PET-MAD-S 1.6 (machine-learned potential) run on InAl2BN4 (space group P-42m), -2% uniaxial strain along [001] finished: volume per atom = 10.2 A^3/atom
PET-OMat-S+D3(BJ) (machine-learned potential) run on MgO (space group Fm-3m), at 12 GPa finished: volume per atom = 8.7 A^3/atom; vs observed: MgO (Fm-3m) at ambient pressure: volume = 9.33 Å³/atom (298 K, diffraction)